Q: What does rev-vdW-DF2 give for MoVSe4 (P-6m2) ((0001) in-plane biaxial strain of -2.25%)?
A: The magnetization M is 0.12 μB/atom.

Experimentally, Sr2InTaO6 (P21/c) has a band gap of 3.84 eV (powder, diffuse reflectance).
Task: estimate the DFT (PBE) result for Sr2InTaO6 (Fm-3m).
Answer: calculated minimum direct band gap 4.071 eV

Task: estimate the DFT (PBEsol) result for CoNi2GeSi2 (Pm).
Answer: lattice parameter a 4.728 Å, b-axis length 3.202 Å, unit-cell parameter c 9.249 Å, crystallographic density D_x 7.236 g/cm^3, ⟨d_NN⟩ 2.329 Å and interaxial angle β in the conventional cell 90.02 °

Q: What does DFT (PBEsol) give for BaCuO2 (Pmma)?
A: The density of electronic states g(E) within roughly 0.2 eV on either side of the Fermi level is 0.659 states/eV per atom, the near-E_F spin polarization is 23.05 % and the maximum spin magnetic moment on a single atom is 0.171 μB.

Task: estimate the DFT (PBEsol) result for Cd2ZnN2 (I4/mmm) (+0.75% [110] uniaxial strain).
Answer: lattice parameter a 3.382 Å, unit-cell parameter c 12.68 Å, crystallographic density D_x 7.289 g/cm^3, ⟨d_NN⟩ 2.059 Å, minimum distance from Zn to its nearest neighbors 1.839 Å and first-shell Zn bond distance (max.) 1.839 Å

Task: estimate the DFT-LDA result for ordered Sn0.25Ge0.75S (Pm).
Answer: harmonic mean of the directional hole effective masses 0.422 m₀

Q: What does DFT (PBE) give for Ni4In3Al3 (P2/m) (-2.4% uniaxial strain along [100])?
A: The volume is 15.9 Å³/atom.

Task: estimate the DFT (PBE) result for a 2D slab of ordered WSe1.5Te0.5.
Answer: calculated minimum direct band gap 1.508 eV

Task: estimate the B3LYP result for ordered Hf0.5Zr0.5O2 (P-4m2) (-1.5% [001] uniaxial strain).
Answer: calculated E_g 6.09 eV

Task: estimate the DFT-LDA result for SnGe6Pb (P3m1) ((0001) in-plane biaxial strain of +2.25%).
Answer: density of electronic states g(E) within roughly 0.2 eV on either side of the Fermi level 0.109 states/eV per atom and ⟨σ_∥⟩ (tension positive) 2.531 GPa

Experimentally, unstrained GeO2 (rutile, P42/mnm) has a highest zone-centre phonon of 870 cm⁻¹ (single crystal, B2g, Raman).
Q: What does DFT (PBE) give for rutile GeO2 (P42/mnm) (+1% biaxial strain in the (001) plane) (remark: without LO-TO splitting)?
A: The highest phonon wavenumber at q = 0 (without LO–TO splitting) is 770 cm⁻¹.

Q: What does r2SCAN+rVV10 give for NaMgAs (P4/nmm) ((001) in-plane biaxial strain of -0.75%)?
A: The strain-induced change in total energy is -0.904 meV per atom and the ⟨σ_∥⟩ (tension positive) is -0.415 GPa.